Lattice constant a, by material and method

UIrGa5 (P4/mmm): calculated: GGA-PBEsol 4.287 Å; r²SCAN 4.31 Å | experiment: 4.317 Å (HoCoGa5 type, diffraction)
Ruddlesden-Popper Cs2CdCl4: calculated: r²SCAN 5.288 Å | experiment: 5.26 Å (diffraction)
TbCo3B2 (P6/mmm): calculated: GGA-PBEsol 4.929 Å | experiment: 5.053 Å (298 K); 5.048 Å (298 K); 5.052 Å (220 K); 5.051 Å (X-ray diffraction)
Ti2SnC MAX phase: calculated: PBE0 3.136 Å; GGA-PBEsol 3.139 Å; DFT-LDA 3.113 Å | experiment: 3.163 Å; 3.163 Å (211 MAX phase); 3.16 Å; 3.164 Å (211 MAX phase, hexagonal, powder, 300 K, synchrotron XRD)